Calculated properties

When Mn2SbPb in P-6m2 (+2% biaxial strain in the (0001) plane, other dimensions held) is calculated with DFT-PBE, the total magnetic moment per atom is 1.66 μB per atom.
We ran DFT-PBE on Sr2IrPdO6 in No. 87 and found that its total magnetic moment per atom is 0.25 μB per atom.
When trirutile FeTa2O6 (ferromagnetic order) is calculated with mBJ, the total magnetic moment per atom is 0.44 μB per atom.
We ran DFT (LDA) on CoGe in No. 221 and found that its total magnetic moment per atom is 0.26 μB per atom.
We ran DFT (LDA) on Fe3TlTe3 in No. 176 and found that its total magnetic moment per atom is 0.87 μB per atom.
When YFeO3 in Pm-3m is calculated with DFT-PBE, the total magnetic moment per atom is 0.53 μB per atom.
We ran BLYP on Ni3Cu in No. 65 and found that its total magnetic moment per atom is 0.38 μB per atom.
We ran DFT-PBE on FeCoPtNi in Pmmm and found that its total magnetic moment per atom is 1.39 μB per atom. Experimentally, Fe0.25Co0.25Ni0.25Pt0.25 (alloy, Fm-3m) has a saturation moment per atom of 1.464 μB (magnetization isotherm at 50 K).